DFT results

| crystal | symmetry | case | theory | remark | result | measured |
|---|---|---|---|---|---|---|
| ordered Al0.8In0.2P0.4Sb0.6 | Imm2 | +1.5% [001] uniaxial strain, lateral dimensions fixed | revPBE0 | - | calculated band gap 2.1 eV | - |
| B3NP2 | P3m1 | - | PET-OMat-S (machine-learned potential) | - | mean atomic volume 10 Å³ per atom | - |
| RbNaPo | P4/nmm | - | PET-MAD-S 1.6 (machine-learned potential) | - | G_VRH 7.92 GPa; Young's modulus (Voigt–Reuss–Hill average) 20.13 GPa; single-crystal elastic constant C11 29.12 GPa; single-crystal elastic constant C12 4.55 GPa; single-crystal elastic constant C13 11.55 GPa; single-crystal elastic constant C33 19.07 GPa | - |
| NbP6O12 | R-3 | - | rVV10 | - | calculated band gap 0.0 eV | - |
| VHfS4 | I-4 | (001)-layered antiferromagnetic order | PBEsol | doubtful: the average over energy may be far from the value at the Fermi level itself, and can even change the other way | DOS within ~0.4 eV of E_F 0.522 states/eV per atom | - |
| K2SBr3F3 | Fmm2 | - | SCAN | doubtful | CBM effective mass 1.91 m0 | - |
| Y4SbTe3 | Cmmm | - | SevenNet-l3i5 (machine-learned potential) | - | formation energy per atom -1.3 eV/atom | - |
| Au5Zn3 | P4/mmm | - | MACE-MPA-0 (machine-learned potential) | - | G_VRH 14.19 GPa; Young's modulus (Voigt–Reuss–Hill average) 40.99 GPa; single-crystal elastic constant C11 121.2 GPa; single-crystal elastic constant C12 120.5 GPa; single-crystal elastic constant C13 121.9 GPa; single-crystal elastic constant C33 151.6 GPa | - |
| LuNiSi | I4_1md | - | PBEsol | - | formation energy per atom -0.8 eV/atom | - |
| Ti2MoPd | P4/mmm | - | revTPSS | - | formation energy per atom -0.4 eV/atom | - |
| Pb2CdBr6 | P-31m | - | r²SCAN+rVV10 | - | length of lattice vector a 7.401 Å; c-axis lattice parameter 6.340 Å; ρ 5.557 g/cc; mean nearest-neighbour distance 2.858 Å; shortest Br–X distance (X in the first shell) 2.808 Å; longest Br bond length in the first coordination shell 3.035 Å | - |
| Au6In2Ge | C2/m | - | PBEsol | - | formation energy per atom -0.1 eV/atom | - |
| Ta3Ir2PdGaAlIn | Pm | +1.5% [001] uniaxial strain | PET-OMat-S (machine-learned potential) | - | mean atomic volume 17 Å³ per atom | - |
| RbPbCl3 (rubidium lead trichloride) | R-3 | (11-20) biaxial strain, ε = +0.8% | SevenNet-0+D3(BJ) (machine-learned potential) | - | mean atomic volume 35 Å³ per atom | - |
| C24H16 | P2_1 | at p = 2 GPa | rVV10 | - | length of lattice vector a 5.960 Å; length of lattice vector b 6.773 Å; ρ 1.532 g/cc; mean nearest-neighbour distance 1.151 Å; shortest H–X distance (X in the first shell) 1.085 Å; longest H bond length in the first coordination shell 1.090 Å | C24H16 (P21): a = 6.157, b = 7.252, c = 16.757 Å (single crystal, single-crystal X-ray diffraction, on the paper's own axes) |
| NbAg2 | Immm | - | PBEsol | - | Debye characteristic temperature from elastic data 259.0 K | - |
| HfNb6C2N5 | Imm2 | at 4 GPa | PET-MAD-S 1.6 (machine-learned potential) | - | mean atomic volume 11 Å³ per atom | - |
| FeBr2 (iron(II) bromide) | C2/m | - | optB86b-vdW | not the ground state | DOS within ~0.4 eV of E_F 0.990 states/eV per atom; largest on-site spin moment 3.425 Bohr magnetons | FeBr2 (CdI2 type, P-3m1): ordered moment = 4.4 μB (for Fe, extrapolated to 0 K) |
| MoMnGaC | P-3m1 | - | r2SCAN | - | DOS within ~0.2 eV of E_F 0.363 states/eV per atom; spin polarisation near the Fermi level -28.05 %; G_VRH 99.09 GPa; Young's modulus (Voigt–Reuss–Hill average) 249.1 GPa; single-crystal elastic constant C11 280.5 GPa; single-crystal elastic constant C12 69.90 GPa | - |
| TiNi3 | Pmmn | - | vdW-DF-cx | - | formation energy per atom -0.5 eV/atom | TiNi3 (P63/mmc): formation enthalpy = -140.3 kJ/mol |
| VAu2Ag6 | C2/m | - | optPBE-vdW | not the ground state | calculated band gap 0.0 eV | - |
| Fe5Co2Pt | R3m | - | HSE06 | - | mean atomic volume 13 Å³ per atom | - |
| V2Sn2S7Se | P3m1 | - | rVV10 | - | calculated band gap 0.0 eV | - |
| ordered Mg0.2Zn0.8Se0.4Te0.6 | R3m | +1% [11-20] uniaxial strain | MACE-MPA-0 (machine-learned potential) | - | E(ε) − E(0) 0.454 meV per atom; σ_uniaxial (tensile > 0) 0.513 GPa | - |